Computed values

Crystal & Symmetry & Case & Method & Volume [Å³ per atom] & measured \\
\hline
Zn$_3$P$_2$O$_8$ & P$\bar{1}$, no. 2 & - & PBEsol & 11 & Zn3P2O8 (C2/c): volume 12.80 Å³/atom (diffraction) \\
Ba$_3$Zn$_2$Pb$_2$Si$_2$ & Cm, no. 8 & - & r2SCAN & 31 & - \\
rock-salt GaTe & Fm$\bar{3}$m, no. 225 & - & MACE-MPA-0 (machine-learned potential) & 26 & GaTe (C2/m): volume 29.94 Å³/atom (diffraction) \\
BiSF & P4/nmm, no. 129 & - & AM05 & 18 & - \\
CO$_2$-III & - & at 8 GPa & PET-OMat-S+D3(BJ) (machine-learned potential) & 11 & CO2 (Pa-3) at ambient pressure: volume 14.82 Å³/atom (150 K, diffraction) \\
ordered Ga$_{0.75}$Al$_{0.25}$Sb & Amm2, no. 38 & - & r2SCAN & 29 & - \\
Ta$_4$AuC$_2$P & P$\bar{6}$m2, no. 187 & - & r2SCAN & 14 & - \\
AgCd$_2$AlS$_4$ & Ama2, no. 40 & - & HSE06 & 24 & - \\